{"compound": "CaPd2Ga3", "space_group": "P6/mmm", "method": "PET-MAD-S 1.6 (machine-learned potential)", "remark": "without LO-TO splitting", "maximum zone-center phonon frequency (no LO-TO splitting) [cm⁻¹]": 244}
{"compound": "Al2CS", "space_group": "P-4m2", "method": "PBEsol", "remark": "without LO-TO splitting", "maximum zone-center phonon frequency (no LO-TO splitting) [cm⁻¹]": 713}
{"compound": "Ba2TaNbO7", "space_group": "Cm", "method": "SG4", "average electron effective mass [m_0]": 0.57}
{"compound": "Pt2Cd", "space_group": "P-3m1", "system": "lattice parameters set to Pt2Ag values", "method": "WC", "DOS within ~0.2 eV of EF [states/eV per atom]": 0.509, "average Fermi velocity [10⁵ m/s]": 6.790}
{"compound": "RbNaMgO2", "space_group": "C2/c", "method": "r2SCAN+D3(BJ)", "mean electronic dielectric constant ε∞": 2.836, "polarization-averaged long-wavelength refractive index": 1.684}
{"compound": "RhAsTe", "space_group": "P2_13", "method": "PBEsol", "remark": "without LO-TO splitting", "maximum zone-center phonon frequency (no LO-TO splitting) [cm⁻¹]": 250}
{"compound": "CaSnN2", "space_group": "I-42d", "method": "PBEsol", "harmonic mean of the directional hole effective masses [m_0]": 0.665}
{"compound": "Pt7Ni2", "space_group": "P-31m", "system": "at p = 2.5 GPa", "method": "HSE06", "net magnetization [μB/atom]": 0.5}
{"compound": "BaMgZn2", "space_group": "Amm2", "method": "rev-vdW-DF2", "computed VBM–CBM gap [eV]": 0.0}
{"compound": "K2ScF5", "space_group": "P4/mmm", "method": "PBEsol", "remark": "doubtful", "harmonic mean of the directional hole effective masses [m_0]": 4.261}
{"compound": "In3AlN4", "space_group": "R3m", "method": "r2SCAN", "remark": "without LO-TO splitting", "maximum zone-center phonon frequency (no LO-TO splitting) [cm⁻¹]": 759}
{"compound": "Ca2In3GaTe8", "space_group": "Pm", "system": "+3.6% biaxial strain in the (010) plane", "method": "r2SCAN", "volume per atom [Å^3/atom]": 36}
{"compound": "MnAu4", "space_group": "I4/m", "measured": "ordered moment = 4.15 μB (for Mn)", "method": "r2SCAN", "DOS within ~0.2 eV of EF [states/eV per atom]": 0.288, "spin polarization near the Fermi level [%]": -6.40, "highest spin moment of any atom [μB]": 4.359}
{"compound": "K2BaMo2O8", "space_group": "R-3m", "method": "BEEF-vdW", "remark": "doubtful", "harmonic mean of the directional hole effective masses [m_0]": 4.489}
{"compound": "HfSTe", "space_group": "R-3m", "method": "HSE06+D3(BJ)", "remark": "doubtful: the gap is so narrow that the bands may be crossed or inverted", "computed direct gap Eg,dir [eV]": 1.038}
{"compound": "LaTiN2", "space_group": "R-3m", "method": "HSE06", "DOS within ~0.2 eV of EF [states/eV per atom]": 0.232, "average Fermi velocity [10⁵ m/s]": 7.799}
{"compound": "AlB2N3", "space_group": "Cmc2_1", "system": "(001)-plane biaxial strain: +3%", "method": "B3LYP", "computed direct gap Eg,dir [eV]": 6.091}
{"compound": "InGa2Zn", "space_group": "R-3m", "method": "PBEsol", "minimum optical phonon frequency ω_min at the Γ point (imaginary modes negative) [cm⁻¹]": 55.24}
{"compound": "Si3Ge2Sn", "space_group": "I-4m2", "system": "at p = 2 GPa", "method": "r2SCAN", "relative volume change [%]": -2.425}
{"compound": "ordered Li0.25Na0.75I", "space_group": "I-42m", "method": "r2SCAN", "formation energy [eV atom⁻¹]": -1.5}
{"compound": "MgZnGeSe4", "space_group": "I-4", "method": "WC", "volume per atom [Å^3/atom]": 24}
{"compound": "Ca2SeS2", "space_group": "C2/m", "method": "PBEsol", "formation energy [eV atom⁻¹]": -1.6}
{"compound": "chalcopyrite ZnGeP2", "space_group": "I-42d", "system": "+2.25% shear strain between [100] and [001]", "measured": "unstrained ZnGeP2 (chalcopyrite, I-42d): smallest direct gap = 2.37 eV (300 K, A transition, pseudodirect material)", "method": "r2SCAN", "computed direct gap Eg,dir [eV]": 1.564}
{"compound": "PdPb2", "space_group": "I4/mcm", "method": "HSE06", "DOS within ~0.2 eV of EF [states/eV per atom]": 0.415}
{"compound": "Ge2BiSbSe5", "space_group": "R3m", "method": "optB86b-vdW", "formation energy [eV atom⁻¹]": -0.3}
{"compound": "GeSiC", "space_group": "P3m1", "system": "at p = 12 GPa", "method": "PET-OMat-S (machine-learned potential)", "volume per atom [Å^3/atom]": 13}
{"compound": "Na2CaHfTe4", "space_group": "P2/m", "system": "(001) biaxial strain, ε∥ = -2.4%, ε⊥ = 0", "method": "HISS+SOC", "computed direct gap Eg,dir [eV]": 0.702, "energy difference ΔE with respect to the unstrained lattice [meV atom⁻¹]": 9.806, "avg. in-plane stress (+ = tension) [GPa]": -2.247}
{"compound": "As4Se2S", "space_group": "R-3m", "system": "at p = 1.5 GPa", "method": "r2SCAN+D3(BJ)", "minimum optical phonon frequency ω_min at the Γ point (imaginary modes negative) [cm⁻¹]": 30.93}
{"compound": "ordered YP0.75Sb0.25", "space_group": "Cmmm", "method": "PBEsol", "DOS within ~0.2 eV of EF [states/eV per atom]": 0.128, "Hill-averaged shear modulus GH [GPa]": 52.53, "polycrystalline Young's modulus (Hill) [GPa]": 130.3, "Hill-averaged Poisson ratio": 0.240, "vL (polycrystal) [km/s]": 5.531, "polycrystalline shear wave velocity [km/s]": 3.234}
{"compound": "Gd3GaO6", "space_group": "R3", "method": "r2SCAN", "vL (polycrystal) [km/s]": 5.316, "polycrystalline shear wave velocity [km/s]": 2.699, "Debye temperature from elastic constants [K]": 377.9}
{"compound": "PbO (lead(II) oxide)", "space_group": "Pmn2_1", "measured": "PbO (P4/nmm): smallest direct gap = 2.84 eV (300 K, optical absorption)", "method": "HSE06", "computed direct gap Eg,dir [eV]": 2.762}
{"compound": "CsKPdGe2", "space_group": "P-6m2", "method": "HSE06", "formation energy [eV atom⁻¹]": -0.1}